compound & symmetry & method & result & lab value \\
\hline
Ba1 Bi1 La1 O6 Sr1 & No. 16 & r²SCAN & formation energy -2.57 eV/atom & - \\
Br1 H1 Pb1 S1 & No. 12 & r2SCAN+rVV10 & electron density-of-states effective mass 0.81 m0; effective density of states in the conduction band at 300 K 1.8e+19 cm⁻³; E_CB2 − E_CB1 0.98 eV; mh* 1.2 m0; density of states effective mass of holes 4.7 m0; Nv at 300 K 2.5e+20 cm⁻³ & - \\
C6H4Cl2CuN2S & No. 11 & r2SCAN+rVV10 & rate of change of the band gap with pressure -52.2 meV/GPa; calculated slope of Eg versus the natural logarithm of volume 0.97 eV; calculated dE_g^dir/d ln V 0.67 eV; logarithmic derivative of the magnetic moment with respect to volume 0.05; modulus of hydrostatic compression 18.7 GPa & - \\
Pt9 Sb1 Y2 & No. 123 & r²SCAN & real permittivity ε′ at 633 nm 14; imaginary part of the dielectric constant at a wavelength of 633 nm 24 & - \\
C12H11CdN9O3 & No. 5 & r2SCAN+rVV10 & electron effective mass 4.40 m0 & - \\
H2 La1 Pt1 Sn1 & No. 194 & r²SCAN & La 5d PDOS at EF (states/eV/La atom) 0.38; La 4f PDOS at EF (states/eV/La atom) 0.086; Pt 5d PDOS at EF (states/eV/Pt atom) 0.21; Sn 5s PDOS at EF (states/eV/Sn atom) 0.013; Sn 5p PDOS at EF (states/eV/Sn atom) 0.39; H 1s PDOS at EF (states/eV/H atom) 0.024 & - \\
H2 Na3 Np1 O6 & No. 43 & HSE & calculated Eg^dir 3.59 eV; calculated band gap including spin-orbit coupling 3.14 eV; calculated minimum direct band gap with spin-orbit coupling 3.15 eV & - \\
Mg1 Mn1 S4 V1 & No. 44 & r²SCAN & n(Mn 3d) per atom summed over filled states 5.2; occupied Mn 3d band center relative to the Fermi level -3.71 eV; n(V 3d) per atom summed over filled states 3.6; occupied V 3d band center relative to the Fermi level -2.01 eV; n(S 3p) per atom summed over filled states 4.9; occupied S 3p band center relative to the Fermi level -3.46 eV & - \\
Br1 Cs1 I2 Pb1 & No. 140 & r2SCAN+rVV10 & V/N 45.9 Å^3/atom & Br1 Cs1 I2 Pb1 (P21/m): volume 48.16 Å³/atom (295 K, diffraction) \\
Cs3ZnH5 & I4/mcm & r²SCAN & B0 14 GPa & - \\
Cl4 F2 Ir1 Rb2 & No. 12 & r2SCAN+rVV10 shifted to the HSE06 gap & zero-frequency electronic refractive index 1.81; ε∞ 3.28; n at 589 nm 1.63; Δn (long-wavelength limit) 0.136; optical birefringence at 589 nm 0.371; threshold energy for direct absorption of 1 per micrometer 1.79 eV & - \\
Hf3 S8 Sb1 & No. 166 & r2SCAN+rVV10 & Hf 5d PDOS at EF (states/eV/Hf atom) 0.15; Sb 5s PDOS at EF (states/eV/Sb atom) 0.38; Sb 5p PDOS at EF (states/eV/Sb atom) 0.027; S 3p PDOS at EF (states/eV/S atom) 0.10 & - \\